Calculated properties

Within GGA-PBEsol, MoW5Nb (#42) (+1.5% biaxial strain parallel to (001)) is found to have a density of states within about 0.2 eV of the Fermi level of 0.436 states/eV per atom, an energy relative to the unstrained cell of 10.70 meV/atom and a mean in-plane stress, positive in tension of 7.011 GPa.

Sr2NiPt3Si4 (P-4m2) was studied in GGA-PBEsol (remark: without LO-TO splitting), where its top optical phonon equals 337 cm-1.

BaCa2Cu2In2 (R-3m) was studied in r²SCAN, where its density of states within about 0.2 eV of the Fermi level equals 0.745 states/eV per atom.

As measured, C7H5NO5 (P-1) has a = 5.123, b = 8.776, c = 9.268 Å (120 K, X-ray diffraction, on the paper's own axes). Within HSE06+D3, C7H5NO5 (#2) is found to have a lattice constant b of 8.807 Å, a lattice constant c of 9.289 Å, a density of 1.711 g/cm³, a mean distance to the nearest neighbour of 1.151 Å, a shortest distance from C to its first shell of neighbours of 1.078 Å and a longest distance from C to its first shell of neighbours of 1.463 Å.

C4H20Cl6Ir2O6 (#2) (-1.5% axial strain in the [100] direction) was studied in HSE06+D3, where its volume equals 11.0 Å³/atom.

L21 AlPd2Ti was studied in r²SCAN, where its calculated band gap equals 0.00 eV.

Within r²SCAN+rVV10, PdCaPO6 (#149) (-3.6% biaxial strain parallel to (0001)) is found to have a volume of 10.9 Å³/atom.

Within PET-OMat-S (machine-learned potential), SnGaLaCa (#38) is found to have a volume of 29.7 Å³/atom.

Within MACE-MPA-0 (machine-learned potential), CdCu4Ti (#216) (fixed ZrCu4Cd cell) is found to have a shear modulus (Hill average) of 42.12 GPa, a Young's modulus (Hill average) of 108.2 GPa, an elastic constant C11 of 125.1 GPa, an elastic constant C12 of 62.49 GPa, an elastic constant C44 of 51.40 GPa and a Poisson's ratio (Hill average) of 0.284.

Within GGA-PBEsol, NbAlHfN3 (#164) (P-3m1 atomic arrangement with 0% mixed pairs) is found to have an energy of formation of -1.39 eV/atom.

Experiment gives WO2 (P21/c) at ambient pressure a volume of 11.09 Å³/atom (diffraction). Within optB88-vdW, rutile tungsten dioxide (#136) (external pressure of 1.5 GPa) is found to have a volume of 11.2 Å³/atom.

Within HSE, Co2Zr2HfSc2 (#1) (+1% axial strain in the [100] direction) (remark: doubtful: the average over energy may be far from the value at the Fermi level itself, and can even change the other way) is found to have a density of states within about 0.4 eV of the Fermi level of 0.826 states/eV per atom.

Experimentally, InN (Fm-3m) has a bulk modulus of 163 GPa (rock-salt, high-pressure phase, zero-pressure value, energy-dispersive XRD). rock salt indium nitride was studied in HSE, where its bulk modulus equals 193 GPa.

Within SOGGA, KBaAs (F-43m) is found to have a Poisson's ratio (Hill average) of 0.300, a longitudinal speed of sound in a polycrystal of 3.278 km/s, a transverse speed of sound in a polycrystal of 1.752 km/s and an elastic Debye temperature of 173.5 K.

Ni2PdCoSi4 (#6) (-1.5% biaxial strain parallel to (001)) was studied in MS-B86bl, where its density of states within about 0.2 eV of the Fermi level equals 0.245 states/eV per atom, its energy relative to the unstrained cell equals 5.783 meV/atom and its mean in-plane stress, positive in tension equals -4.948 GPa.

Within HSE, Cu2SrO3 (#59) (+1.6% biaxial strain parallel to (010)) is found to have a calculated band gap of 0.00 eV.

Within PET-OMat-S (machine-learned potential), Ge3Si2C (#8) (+2% biaxial strain parallel to (001)) is found to have an energy relative to the unstrained cell of 7.765 meV/atom and a mean in-plane stress, positive in tension of 3.471 GPa.

Within B3LYP+SOC, SnTiPb2O6 (#25) is found to have a calculated band gap of 3.72 eV.

CuMg3N (#221) was studied in r²SCAN, where its density equals 3.368 g/cm³, its mean distance to the nearest neighbour equals 2.275 Å, its lattice constant a equals 4.202 Å and its mean distance from the Mg site to its 2 nearest neighbours equals 2.101 Å.

Within DFT-LDA, Pt2ZrS4Se2 (#156) (remark: doubtful: the gap is so narrow that the bands may be inverted) is found to have a hole mass (harmonic mean over directions) of 1.046 m_e.

Within r²SCAN, Zn2CoIr (#123) is found to have a density of states within about 0.2 eV of the Fermi level of 0.496 states/eV per atom, a mean Fermi velocity of 4.971 10⁵ m/s, a spin polarisation near the Fermi level of -19.37 % and a largest spin moment on one atom of 1.606 μB.

Rb2UF6 (rubidium hexafluorouranate(IV)) (#189) was studied in LDA+U (remark: doubtful), where its lowest optical phonon at the zone centre (negative if imaginary) equals 57.62 cm⁻¹.

A sheet of TiSe2 was studied in r²SCAN, where its mean distance to the nearest neighbour equals 2.556 Å, its height between the outermost atoms equals 3.044 Å, its lattice constant a equals 3.556 Å and its mean distance from the Se site to its 3 nearest neighbours equals 2.556 Å.

Mg3CoO4 (Cmmm) was studied in r²SCAN (remark: doubtful: the run may have ended in a false, metastable or unconverged electronic or spin state), where its energy of formation equals -2.49 eV/atom.